TlGaSeTe (R3m)
functional: DFT (LDA)
bulk elastic modulus: 31 GPa

MnZnTiO₄ (Imma), +1.5% uniaxial deformation along [001]
functional: PW91
magnetization M: 0.7 μB/atom

InGaAlN₃ (Cm)
functional: PBE+D3(BJ)
calculated direct band gap: 1.167 eV

Sc₄In₃YN₈ (Pm), (001) in-plane biaxial strain of +1.6%
functional: revTPSS
calculated direct band gap: 1.113 eV

Sc₃SnC (Pm-3m)
functional: PET-MAD-S 1.6 (machine-learned potential)
modulus of rigidity (Hill average): 75.30 GPa
Young's modulus (Voigt–Reuss–Hill average): 178.7 GPa
elastic stiffness c11: 208.1 GPa
elastic stiffness c12: 38.34 GPa
elastic stiffness c44: 69.50 GPa
Poisson's ratio (Hill): 0.186

TiSi₂O₆ (C2), (100) in-plane biaxial strain of -0.5%
functional: hybrid DFT (HSE06)
calculated direct band gap: 6.088 eV

CdSiO3 (R-3c), on the lattice of MgSiO3
functional: DFT (PBE)
mean distance to the closest neighbouring atom: 1.853 Å
mean Cd-site bond distance (CN = 6): 2.348 Å

manganese monoxide (R-3m)
functional: rigid-ion Morse (force field)
remark: doubtful
V/N: 11 Å^3/atom
expt.: MnO (Fm-3m): volume = 10.96 Å³/atom (diffraction)

BaNi₂GeIn (I4mm)
functional: DFT (r2SCAN)
D(E) averaged from about 0.2 eV below to about 0.2 eV above E_F: 0.542 states/eV per atom

Zn2SSe (P3m1)
functional: GLLB-SC
directional harmonic mean hole mass ⟨1/m_h*⟩⁻¹: 0.423 m_e

RhNiGa9 (Pc)
functional: DFT (PBE)
V/N: 17 Å^3/atom

K₂PtC₂ (P-3m1), (0001) in-plane biaxial strain of +2%
functional: DFT (PBEsol)
remark: doubtful: the differences between the cells may be largely numerical noise or rounding
directional harmonic mean hole mass ⟨1/m_h*⟩⁻¹: 0.453 m_e

CaFCl (P6₃/mmc), +1.5% [1-100] uniaxial strain, lateral dimensions fixed
functional: DFT (PBE)
calculated energy band gap: 5.5 eV

CaMg₄Y (P-6m2)
functional: LAK
D(E) averaged from about 0.4 eV below to about 0.4 eV above E_F: 0.671 states/eV per atom

LiAgMgTe₂ (C2/m)
functional: PET-OMat-S (machine-learned potential)
modulus of rigidity (Hill average): 11.35 GPa
Young's modulus (Voigt–Reuss–Hill average): 30.12 GPa

hexagonal tripotassium antimonide, pressure: 4.5 GPa
functional: DFT (r2SCAN)
a: 5.683 Å
unit-cell parameter c: 9.920 Å
D_calc: 2.861 g/cm3
mean distance to the closest neighbouring atom: 3.261 Å
shortest bond length from Sb to its first coordination sphere: 3.281 Å
longest Sb–neighbour distance in the first coordination sphere: 3.659 Å
expt.: K3Sb (Na3As type, P63/mmc) at ambient pressure: a = 6.025, c = 10.693 Å, density = 2.35 g/cm³